Computed values

formula  symmetry  system  functional  remark  top optical phonon [cm-1]  observed
rhombohedral GeSi2N4  R3m  uniaxially strained by +1.5% along [0001]  GGA-PBE  without LO-TO splitting  896  -
rhombohedral InS  R3m  -  PET-OMAD-S+D3(BJ) (machine-learned potential)  without LO-TO splitting  300  InS (Pnnm): highest zone-centre phonon = 317.6 cm⁻¹ (single crystal, 300 K, Raman scattering)
Ta2NbMoP4  Pm  -  PET-OMat-S (machine-learned potential)  without LO-TO splitting  394  -
zincblende BSb  -  -  r²SCAN  without LO-TO splitting  598  -